[GLLB-SC] Li2W2O7 (space group P-1), -2% biaxial strain in the (001) plane (remark: doubtful): conduction-band effective mass = 3.93 m₀
[HSEsol] tetragonal Sr₂FePtO₆ (space group P4/mmm): largest local spin magnetic moment μ_spin = 3.792 μB
[r²SCAN] Pt₂SSe₃, 2D sheet, +2% biaxial strain in its plane (remark: doubtful): valence band maximum below the vacuum level = 5.88 eV
[LDA] B3PAsSb (space group Imm2): longitudinal sound velocity vl (polycrystalline) = 7.633 km/s, transverse wave speed cT in a polycrystalline solid = 4.823 km/s, Debye temperature (elastic) = 655.6 K
[HSE06@PBE] weberite-type Y₃TaO₇ (space group C222₁), +3% biaxial strain in the (001) plane: calculated Eg (direct) = 5.650 eV
[AM05] cubic cesium germanium bromide (space group Pm3̄m): conduction-band effective mass = 0.10 m₀
[HSE06@PBE] GaAl2BP4 (space group Pm), -1% biaxial strain in the (001) plane: calculated Eg (direct) = 1.681 eV
[LDA] KBBF (KBe₂BO₃F₂), -1.5% biaxial strain in the (0001) plane: harmonic average of the effective mass of holes over crystal directions = 2.111 m₀
[LDA] GeSc₂S₄, 2D sheet: mean in-plane stiffness (2D Young's modulus) = 131.2 N/m
[PBEsol] HfZrS4 (space group P4/nbm): conduction-band effective mass = 0.52 m₀
[HSE06@PBE] orthorhombic W₃MoO₁₂ (space group Pmm2), -3% uniaxial strain along [001]: calculated Eg (direct) = 2.006 eV
[r2SCAN+rVV10] In₄Te₂SeS, 2D sheet, -1.5% uniaxial strain along a shortest lattice vector (remark: doubtful): valence band maximum below the vacuum level = 5.47 eV
[PBE] Ta5Ni4P4 (space group I4/m): largest local spin magnetic moment μ_spin = 0.000 μB
[PBEsol] trigonal HfZr₃Nb₂N₆ (space group P3m1): ΔEf = -1.67 eV per atom
[LDA] monoclinic RuCoNi₂Si₈ (space group P2/m), -2% biaxial strain in the (001) plane: a = 6.504 Å, unit-cell edge length b = 3.697 Å, unit cell dimension c = 6.731 Å, mass per unit volume = 5.462 g/cc, mean nearest-neighbour distance = 2.282 Å, shortest Si–neighbor distance in the first coordination shell = 2.258 Å
[RPBE] rhombohedral scandium oxide (space group R3̄c): V/N = 12.2 A^3/atom; vs experiment: Sc2O3 (Ia-3): volume 11.89 Å³/atom (296 K, diffraction)